Calculated properties

[DFT (r2SCAN)] CaInN, (100)-oriented film, around 11 Å in thickness, indices relative to the ordered structure's axes: mean density of states in a window of roughly ±0.2 eV centred on E_F = 0.158 states/eV per atom
[DFT (r2SCAN)] ZrTa2C (No. 65), (100) surface, 4.8 Å thick film: mean density of states in a window of roughly ±0.2 eV centred on E_F = 0.873 states/eV per atom
[DFT (r2SCAN)] BaCa2Mg (No. 123), (110) surface, 8.3 Å thick film: mean density of states in a window of roughly ±0.2 eV centred on E_F = 1.243 states/eV per atom
[DFT-PBEsol] Mn3Sn, (10-10)-oriented film, ca. 9 Å thick, outermost tin exchanged for germanium (remark: doubtful): mean density of states in a window of roughly ±0.2 eV centred on E_F = 0.949 states/eV per atom, degree of spin polarisation around E_F = 0.55 %, maximum atom-resolved spin moment = 2.720 μ_B
[DFT-PBEsol] Sc4RhAu2Ag (R-3m), (11-20) surface, 11.8 Å film: mean density of states in a window of roughly ±0.2 eV centred on E_F = 0.781 states/eV per atom
[hybrid DFT (HSE06)] CaMnFeGe2 (No. 119), (100) surface, 5.8 Å thick film: mean density of states in a window of roughly ±0.2 eV centred on E_F = 0.361 states/eV per atom, degree of spin polarisation around E_F = -10.10 %, maximum atom-resolved spin moment = 3.767 μ_B
[DFT (r2SCAN)] MgCu2O3 (Pmmn), (010) surface, 18.7 Å film: mean density of states in a window of roughly ±0.2 eV centred on E_F = 0.441 states/eV per atom
[r2SCAN+rVV10] MoP2 (No. 36), (100) surface, 7.8 Å thick film: mean density of states in a window of roughly ±0.2 eV centred on E_F = 0.723 states/eV per atom
[r2SCAN+SOC] SrAu2Al2 (I4/mmm), (100) surface, 4.3 Å film: mean density of states in a window of roughly ±0.2 eV centred on E_F = 0.813 states/eV per atom
[HSE03] Sc4HfN4 (No. 166), (10-11) surface, 5.5 Å thick film: mean density of states in a window of roughly ±0.2 eV centred on E_F = 0.585 states/eV per atom
[DFT (r2SCAN)] Sc2RuNi (No. 123), (110) surface, 11.2 Å thick film: mean density of states in a window of roughly ±0.2 eV centred on E_F = 0.653 states/eV per atom
[hybrid DFT (HSE06)] Hf2IrSi2 (P4/mbm): mean density of states in a window of roughly ±0.2 eV centred on E_F = 0.286 states/eV per atom
[SOGGA] Sc3Pt2Sn3 (No. 189): mean density of states in a window of roughly ±0.2 eV centred on E_F = 0.474 states/eV per atom
[DFT (r2SCAN)] ScNi2Sb (No. 194), (11-20) surface, 10.5 Å thick film: mean density of states in a window of roughly ±0.2 eV centred on E_F = 0.586 states/eV per atom
[DFT-PBEsol] Zr2MoGe2 (P4/mbm): mean density of states in a window of roughly ±0.2 eV centred on E_F = 0.334 states/eV per atom, Hill-averaged shear modulus G_H = 96.61 GPa, Young's modulus (Voigt–Reuss–Hill average) = 242.8 GPa, second-order elastic constant C11 = 270.8 GPa, second-order elastic constant C12 = 149.6 GPa, second-order elastic constant C13 = 103.2 GPa
[DFT-PBEsol] ordered Hf0.25Zr0.5Ti0.25N (No. 99), (110) surface, 11.2 Å thick film: mean density of states in a window of roughly ±0.2 eV centred on E_F = 0.388 states/eV per atom
[hybrid DFT (HSE06)] Ni2AuIn (I-4m2), (100) surface, 3.8 Å film: mean density of states in a window of roughly ±0.2 eV centred on E_F = 0.269 states/eV per atom, degree of spin polarisation around E_F = 2.50 %, maximum atom-resolved spin moment = 0.952 μ_B
[DFT-PBEsol] Pt5Ag4 (No. 139), (110) surface, 12.0 Å thick film: mean density of states in a window of roughly ±0.2 eV centred on E_F = 0.856 states/eV per atom
[hybrid DFT (HSE06)] VNi5 (No. 65), (100) surface, 5.2 Å thick film: mean density of states in a window of roughly ±0.2 eV centred on E_F = 0.664 states/eV per atom
[DFT (r2SCAN)] Ti5TaCo4 (No. 123), (110) surface, 4.2 Å thick film (remark: doubtful): mean density of states in a window of roughly ±0.2 eV centred on E_F = 0.727 states/eV per atom, degree of spin polarisation around E_F = 2.98 %, maximum atom-resolved spin moment = 1.108 μ_B
[DFT (r2SCAN)] NdCuGa3 (I4mm): mean density of states in a window of roughly ±0.2 eV centred on E_F = 0.618 states/eV per atom, degree of spin polarisation around E_F = 52.85 %, maximum atom-resolved spin moment = 3.186 μ_B; vs experimental value: ordered moment 2.13 μB (single crystal, for Nd, 0.3 K, single-crystal neutron diffraction)
[hybrid DFT (HSE06)] Co3Pd, (0001)-oriented film, ca. 8 Å thick, outermost palladium exchanged for copper: mean density of states in a window of roughly ±0.2 eV centred on E_F = 0.251 states/eV per atom, degree of spin polarisation around E_F = -22.43 %, maximum atom-resolved spin moment = 2.203 μ_B
[DFT-PBEsol] CuTiGe (No. 62), (010) surface, 5.7 Å thick film: mean density of states in a window of roughly ±0.2 eV centred on E_F = 0.806 states/eV per atom
[DFT (LDA)] TiNi2Al5 (No. 139), (100) surface, 7.8 Å thick film: mean density of states in a window of roughly ±0.2 eV centred on E_F = 0.548 states/eV per atom